Calculated properties

compound	space group	case	theory	result	lab value
Mg$_4$NiCu	#180	compare: mixture	PBEsol	volume calculated with the PBEsol functional 17.09 Å3/atom; formation energy calculated with the PBEsol functional -0.124 eV atom⁻¹	-
Zr$_5$Al$_2$C$_3$	#166	compare: mixture	PBEsol	volume calculated with the PBEsol functional 16.18 Å3/atom; formation energy calculated with the PBEsol functional -0.764 eV atom⁻¹	-
V5Ge3	I4/mcm	compare: elements	PBEsol	volume calculated with the PBEsol functional 13.38 Å3/atom; formation energy calculated with the PBEsol functional -0.436 eV atom⁻¹; largest magnetic moment on any atom in GGA-PBEsol 0.00 μB	formation enthalpy -331.8 kJ/mol, or -0.4299 eV/atom (tetragonal, 298 K); V5Ge3 (P63/mcm): volume 14.23 Å³/atom (diffraction)
TaV$_2$C	#63	compare: mixture	PBEsol	volume calculated with the PBEsol functional 11.57 Å3/atom; formation energy calculated with the PBEsol functional -0.428 eV atom⁻¹	-
TiGeSi	#63	compare: mixture	PBEsol	volume calculated with the PBEsol functional 14.80 Å3/atom; formation energy calculated with the PBEsol functional -0.588 eV atom⁻¹	-
Li9SrPd3	C2/m	compare: elements	PBEsol	volume calculated with the PBEsol functional 17.45 Å3/atom; formation energy calculated with the PBEsol functional -0.250 eV atom⁻¹	-
LaZnC	C2/m	compare: mixture	PBEsol	volume calculated with the PBEsol functional 19.40 Å3/atom; formation energy calculated with the PBEsol functional -0.218 eV atom⁻¹; largest magnetic moment on any atom in GGA-PBEsol 0.00 μB	-
Sr$_2$Ag$_2$Sn	#15	compare: mixture	PBEsol	volume calculated with the PBEsol functional 26.83 Å3/atom; formation energy calculated with the PBEsol functional -0.465 eV atom⁻¹	-
CaB2O4	Pbcn	compare: structure	PBEsol	volume calculated with the PBEsol functional 10.93 Å3/atom; formation energy calculated with the PBEsol functional -2.760 eV atom⁻¹	volume 10.98 Å³/atom (diffraction), formation enthalpy -2031 kJ/mol, or -3.0071 eV/atom (298 K)
Ag$_{17}$In$_9$	#8	compare: mixture	PBEsol	volume calculated with the PBEsol functional 18.48 Å3/atom; formation energy calculated with the PBEsol functional -0.069 eV atom⁻¹	-